DFT results

A sheet of HfZrS2Se2 (space group Cm) (2 layers) was studied in LAK, where its electron affinity equals 5.10 eV.

The (100) surface of ZrO2 (space group P42/nmc) (3.6 Å film) was studied in RPBE, where its electron affinity equals 2.23 eV. In experiments on ZrO2 (phase not stated), the electron affinity is 2.5 eV.

ordered Mg0.5Zn0.5F2(100) (space group Cmmm, orthorhombic) (film thickness 6.7 Å) was studied in PBE0@PBE, where its electron affinity equals 3.98 eV.

A (110) thin film of LiAlF4 (roughly 9 Å in thickness, outermost F sites occupied by Br) was studied in HSE06@PBE, where its electron affinity equals 2.39 eV.

B2AlN3(100) (space group I-4m2, tetragonal) (film thickness 5.4 Å) was studied in PBE, where its electron affinity equals 3.57 eV.

Within PBEsol, ordered Hf0.5Zr0.5O2(010) (space group P2_1/m, monoclinic) (film thickness 3.6 Å) is found to have an electron affinity of 2.59 eV.

Within rev-vdW-DF2, a (11-20) thin film of GeTe (roughly 13 Å in thickness, outermost Ge sites occupied by Sn) is found to have an electron affinity of 4.13 eV.

Within PBE+D4, the (11-20) surface of KNaI2 (space group R-3m) (4.7 Å film) is found to have an electron affinity of 1.98 eV.

The (001) surface of Na4OBr2 (space group I4/mmm) (14.5 Å film) was studied in PBE, where its electron affinity equals 2.02 eV.

AuPS4(100) (space group I-4, tetragonal) (film thickness 16.4 Å) was studied in vdW-DF-cx, where its electron affinity equals 5.50 eV.

cubic SrF2(110) (film thickness 10.2 Å) was studied in HSE06@PBE, where its electron affinity equals 0.78 eV.

Within PBE, the (110) surface of zinc-blende CdTe (space group F-43m) (11.7 Å film) is found to have an electron affinity of 4.05 eV. Experiment gives CdTe (F-43m) an electron affinity of 4.28 eV.

Ba2MnO3(001) (space group C2/c, monoclinic) (film thickness 19.0 Å) was studied in HSE03 (remark: not the ground state), where its electron affinity equals 1.32 eV.

Within PBE, an atomically thin sheet of CrSiTe3 is found to have an electron affinity of 4.43 eV.

Within PBE+D3(BJ), the (11-20) surface of CdHgZnTe3 (space group P3m1) (6.7 Å film) is found to have an electron affinity of 3.53 eV.

chalcopyrite CuGaTe2(110) (film thickness 4.3 Å) was studied in PBE, where its electron affinity equals 3.79 eV.

Within PBE, wurtzite HgTe(10-10) (film thickness 4.0 Å) is found to have an electron affinity of 3.99 eV. In the lab, HgTe (F-43m) shows an electron affinity of 5.5 eV.

cubic AlSb(110) (film thickness 6.6 Å) was studied in r2SCAN, where its electron affinity equals 4.87 eV. As measured, the (110) surface of AlSb (F-43m) has an electron affinity of 3.65 eV (single crystal, (110) face, photoelectric threshold minus gap).

The (010) surface of Lu2Se3 (space group Immm) (5.5 Å film) was studied in PBEsol, where its electron affinity equals 3.96 eV.

Within PBE+D4, Au2S3(010) (space group Fdd2, orthorhombic) (film thickness 7.1 Å) is found to have an electron affinity of 4.81 eV.

Within r2SCAN, an atomically thin sheet of 1T-HfS2 (space group P-3m1, trigonal) (number of layers: 3) is found to have an electron affinity of 5.20 eV.

An atomically thin sheet of B2O3 (space group R-3c, rhombohedral) (number of layers: 3) was studied in HSE06@PBE, where its electron affinity equals 1.79 eV.

The (001) surface of rock-salt BaSe (space group Fm-3m) (13.1 Å film) was studied in PBEsol, where its electron affinity equals 2.50 eV. In the lab, BaSe (cubic, Fm-3m) shows an electron affinity of 0.95 eV (298 K).

Within PBE, an atomically thin sheet of ordered Hf0.5Zr0.5S2 is found to have an electron affinity of 5.24 eV.